When unstrained KLiTe (P4/nmm) is measured, a = 4.839 Å (Guinier X-ray powder diffraction). According to PBEsol, KLiTe (No. 129) (uniaxial strain ∥ [001]: +1%) has a cell parameter a of 4.761 Å, a lattice constant c of 7.723 Å, a density of 3.294 g/cc, an average distance from each atom to its closest neighbor of 3.068 Å, a minimum first-shell distance around Li of 2.841 Å and a distance from lithium to the furthest atom in its first coordination sphere of 2.841 Å. In experiments on unstrained ZnO (wurtzite, P63mc), the band gap is 3.2 eV. According to GW (G₀W₀@PBE), wurtzite zinc(II) oxide (uniaxial strain ∥ [0001]: +2%) has a computed lowest direct bandgap of 1.759 eV. At the PBEsol level, Li (Im-3m) (-4.5% biaxial strain in the (001) plane, other dimensions held) shows an in-plane ρ_0 × λ (⊥ c) of 8.831 10⁻¹⁶ Ω m², a (ρλ)_c of 8.876 10⁻¹⁶ Ω m², an energy difference ΔE with respect to the unstrained lattice of 7.409 meV per atom and a mean in-plane normal stress in the tension-positive convention of -1.486 GPa. According to PET-OMAD-S (machine-learned potential), AlInLa6N2 (No. 225) has a bulk elastic modulus of 65 GPa. Experiment gives VB2 (P6/mmm) a Young's modulus of 510 GPa. At the PET-OMat-S (machine-learned potential) level, AlB2-type vanadium diboride (No. 191) shows a G_Hill of 232.6 GPa, a VRH-averaged elastic modulus E of 544.4 GPa, an elastic modulus C11 of 659.3 GPa, an elastic modulus C12 of 117.4 GPa, an elastic modulus C13 of 117.3 GPa and an elastic modulus C33 of 479.0 GPa. According to LAK, hcp rhenium (pressurized to 8 GPa) has an electronic DOS in a window of about ±0.2 eV centered on the Fermi energy of 0.748 states/eV per atom and a mean Fermi velocity ⟨v_F⟩ of 5.806 10⁵ m/s. According to PET-OMat-S (machine-learned potential), H3Tl (No. 221) has a formation energy per atom of 0.5 eV per atom. According to HSE06@PBE, GaIn2N3 (No. 164) has a computed lowest direct bandgap of 1.633 eV.